AlGa2N2P [I-4m2] / DFT-PBEsol (remark: doubtful: the gap is so narrow that the bands may be crossed or inverted) / calculated smallest valence-to-conduction band gap at the same k-point 0.320 eV
Ga3AlP4 [No. 215], constrained to the Ga3AlAs4 lattice / DFT (LDA) / calculated smallest valence-to-conduction band gap at the same k-point 1.175 eV
calcium cyanamide [No. 166] / HSE06@PBE / calculated smallest valence-to-conduction band gap at the same k-point 5.591 eV
lanthanum scandate [No. 187] / B3LYP / calculated smallest valence-to-conduction band gap at the same k-point 3.768 eV [experiment: LaScO3 (Pnma): band gap = 6.0 eV (onset of optical conductivity)]